{"formula": "(100)-oriented monoclinic Mo3Nb2 surface", "sg": "#12", "case": "6.5 Å film", "xc": "r²SCAN+SOC", "theoretical electronic band gap [eV]": 0.0}
{"formula": "WMoTe4", "sg": "C2/m", "xc": "PET-OMAD-S (machine-learned potential)", "remark": "doubtful: it includes the strain energy of another functional's geometry", "ΔH_f [eV per atom]": -0.1}
{"formula": "orthorhombic AlGaInN3", "sg": "#44", "xc": "DFT-PBEsol", "theoretical maximum gap around the Fermi energy [eV]": 1.155, "theoretical electronic gap between occupied and empty levels [eV]": 1.155}
{"formula": "(010)-oriented orthorhombic VTiO4 surface", "sg": "#65", "case": "6.6 Å film", "xc": "DFT-PBE", "maximum site-projected spin moment [Bohr magnetons]": 0.749}
{"formula": "(110)-oriented cubic zinc monosulfide surface", "case": "9.6 Å film", "xc": "HSE06@PBE", "E_vac − E_CBM [eV]": 3.5, "experiment": "electron affinity 3.8 eV ((110) face, photoemission ionisation energy minus band gap)"}
{"formula": "orthorhombic NiCo4Fe3", "sg": "#38", "xc": "PET-OMat-S (machine-learned potential)", "G_Hill [GPa]": 77.86, "E_VRH [GPa]": 163.5, "frequency of the highest optical mode at Γ in the computed cell [cm-1]": 283.9, "mixing enthalpy with respect to Amm2 Fe3Co5 and Amm2 Fe3Ni5 [meV per atom]": 0.126}
{"formula": "tetragonal iron monoselenide", "sg": "#129", "case": "2D slab, 3 layers", "xc": "rev-vdW-DF2", "remark": "doubtful", "electronic DOS in a window of about ±0.2 eV centered on the Fermi energy [states/eV per atom]": 0.740}
{"formula": "CuInSe2", "sg": "R3m", "case": "(11-20) surface, 6.1 Å film", "xc": "DFT-PBEsol", "surface energy [J/m^2]": 0.4}
{"formula": "(001)-oriented monoclinic Ni3Pt surface", "sg": "#15", "case": "7.3 Å film", "xc": "RPBE", "remark": "doubtful: it includes the strain energy of another functional's geometry", "surface energy [J/m^2]": 1.8}
{"formula": "wurtzite GaAs", "sg": "P63mc", "case": "(11-20) surface, 4.1 Å film", "xc": "DFT-PBE", "E_vac − E_VBM [eV]": 5.5, "experiment": "GaAs (F-43m): ionisation energy 5.47 eV (vacuum-cleaved surface)"}
{"formula": "RuCuAl4", "sg": "I422", "case": "(100) surface, 12.0 Å film", "xc": "DFT-PBEsol", "electronic DOS in a window of about ±0.2 eV centered on the Fermi energy [states/eV per atom]": 0.514}
{"formula": "orthorhombic PtIrGe2", "sg": "#31", "xc": "DFT (r2SCAN)", "electronic DOS in a window of about ±0.4 eV centered on the Fermi energy [states/eV per atom]": 0.162}
{"formula": "monoclinic Ta2ScYO8", "sg": "#3", "xc": "DFT (r2SCAN)", "mixing enthalpy with respect to P2/c ScTaO4 and P2/c YTaO4 [meV per atom]": 20.82}
{"formula": "Ta2GeTe", "sg": "Imm2", "xc": "DFT-PBE", "electronic DOS in a window of about ±0.2 eV centered on the Fermi energy [states/eV per atom]": 0.236, "mean carrier speed at the Fermi energy [10⁵ m/s]": 3.772}
{"formula": "GaScN2", "sg": "R3m", "case": "(11-20) surface, 5.0 Å film", "xc": "DFT (LDA)", "E_vac − E_VBM [eV]": 4.4}
{"formula": "cubic Ag3CuBr4", "sg": "#215", "xc": "PET-MAD-S 1.6 (machine-learned potential)", "G_Hill [GPa]": 3.45, "E_VRH [GPa]": 10.01, "frequency of the highest optical mode at Γ in the computed cell [cm-1]": 154.5, "mixing enthalpy with respect to F-43m AgBr and F-43m CuBr [meV per atom]": 0.244, "isotropic Poisson ratio (VRH)": 0.453, "longitudinal wave velocity of the polycrystalline aggregate [km s⁻¹]": 2.771}
{"formula": "monoclinic Al2YSc3N6", "sg": "#5", "case": "cadmium substituting for aluminum (6-fold site), 1 in 6", "xc": "DFT (r2SCAN)", "substitution energy [eV]": 4.3}
{"formula": "monoclinic Zn4TeSSe2", "sg": "#6", "xc": "Stillinger-Weber (force field)", "bulk modulus B_0 [GPa]": 80}
{"formula": "B2 CoFe", "sg": "Pm-3m", "xc": "vdW-DF", "electronic DOS in a window of about ±0.2 eV centered on the Fermi energy [states/eV per atom]": 0.698, "mean carrier speed at the Fermi energy [10⁵ m/s]": 3.918, "spin polarization near the Fermi level [%]": -56.50, "maximum site-projected spin moment [Bohr magnetons]": 2.840, "experiment": "ordered moment 3 μB (CuZn type, for Fe, ordered state)"}
{"formula": "ZrWS4", "sg": "Pc", "case": "Sb substituting for S (next to 5 S, 2 W and 2 Zr), 6.25% Sb", "xc": "DFT-PBE", "electronic DOS in a window of about ±0.4 eV centered on the Fermi energy [states/eV per atom]": 0.458}
{"formula": "(001)-oriented orthorhombic PdWSi surface", "sg": "#62", "case": "7.5 Å film", "xc": "DFT-PBE", "average nearest-neighbor distance ⟨d_NN⟩ [angstrom]": 2.471, "film thickness t from the outermost nuclear positions [angstrom]": 6.130, "shortest interatomic distance d_min [angstrom]": 2.390}
{"formula": "triclinic ordered PdAs1.5P0.5", "sg": "#1", "xc": "DFT-PBEsol", "mixing enthalpy with respect to C2/c PdAs2 and C2/c PdP2 [meV per atom]": 17.98}
{"formula": "Cu2CoO3", "sg": "Pmmn", "case": "(100) surface, 5.7 Å film", "xc": "DFT-PBE", "remark": "not the ground state", "surface energy [J/m^2]": 0.5}
{"formula": "(11-20)-oriented rhombohedral ordered Li2S0.5Se0.5 surface", "sg": "#166", "case": "8.3 Å film", "xc": "hybrid DFT (HSE06)", "E_vac − E_VBM [eV]": 5.9}
{"formula": "cubic ZrTiSrBaO6", "sg": "#216", "case": "bismuth substituting for titanium, 1 in 4", "xc": "DFT (r2SCAN)", "remark": "doubtful: it includes the strain energy of another functional's geometry", "substitution energy [eV]": 8.3}
{"formula": "(010)-oriented orthorhombic ordered Mg0.5Zn0.5O surface", "sg": "#59", "case": "8.5 Å film", "xc": "DFT-PBEsol", "E_vac − E_CBM [eV]": 3.0}
{"formula": "(100)-oriented tetragonal IrLaSi3 surface", "sg": "#107", "case": "4.3 Å film", "xc": "DFT-PBE", "E_vac − E_F [eV]": 4.0}
{"formula": "tetragonal MnCs2H5F", "sg": "#107", "xc": "revPBE", "remark": "doubtful", "orientationally averaged effective hole mass (harmonic average) [m₀]": 3.314}
{"formula": "cubic caesium aluminate", "sg": "#227", "xc": "HSE06+D3(BJ)", "theoretical maximum gap around the Fermi energy [eV]": 6.356, "theoretical electronic gap between occupied and empty levels [eV]": 6.356}
{"formula": "(100)-oriented C38-type manganese aluminum germanide surface", "case": "7.7 Å film", "xc": "DFT-PBE", "E_vac − E_F [eV]": 4.6}
{"formula": "(0001)-oriented lonsdaleite-type elemental tin surface", "case": "15.1 Å film, hydrogen-capped", "xc": "DFT (LDA)", "remark": "doubtful", "E_vac − E_F [eV]": 4.4}
{"formula": "Zr2TaC3", "sg": "P-3m1", "xc": "DFT (r2SCAN)", "lattice parameter a [angstrom]": 3.265, "cell parameter along the c axis [angstrom]": 8.032, "mass per unit volume [g/cm³]": 8.946, "average nearest-neighbor distance ⟨d_NN⟩ [angstrom]": 2.292, "shortest interatomic distance d_min [angstrom]": 2.258}